Task: estimate the r2SCAN result for the (100) face of NbNaK2O4 [I-4, no. 82] (slab thickness = 5.7 Å).
Answer: computed band gap 4.41 eV

Task: estimate the HSE06 result for SnCuPd [I4/mmm, no. 139].
Answer: computed band gap 0.00 eV

Task: estimate the HSE06 result for the (101) surface of YNi2Cu4 [I4/mmm] (11.3 Å film).
Answer: computed band gap 0.00 eV

Q: What does HISS give for TlU2Se6 [Immm, no. 71]?
A: The computed band gap is 0.00 eV.

Task: estimate the HSE06 result for Sr2WO4 [Fmmm].
Answer: computed band gap 0.00 eV

Task: estimate the HSE06 result for the (11-20) face of Sn6Cu5Co [R-3, no. 148] (slab thickness = 10.6 Å).
Answer: computed band gap 0.00 eV

Task: estimate the r2SCAN result for UW3N8 [Pm-3m].
Answer: computed band gap 0.00 eV

Q: What does HSE12 give for a film, in (100) orientation, of NiRb2Sb2 (around 7 Å in thickness, indices relative to the ordered structure's axes)?
A: The computed band gap is 1.51 eV.

Q: What does HISS give for the (100) face of AuV [P21/m, no. 11] (slab thickness = 10.9 Å)?
A: The computed band gap is 0.00 eV.

Task: estimate the HSE06 result for the (0001) face of V3N2 [R-3c, no. 167] (slab thickness = 7.1 Å).
Answer: computed band gap 0.00 eV

Task: estimate the HSE06 result for the (11-20) face of Cu2YCaGe2 [P-3m1, no. 164] (slab thickness = 8.4 Å).
Answer: computed band gap 0.00 eV

Q: What does HSE06 give for the (010) surface of IrSb2 [P21/c] (13.1 Å film)?
A: The computed band gap is 0.25 eV.
As measured, bulk IrSb2 (P21/c) has a band gap of 0.98 eV (polycrystal, from high-temperature transport measurements).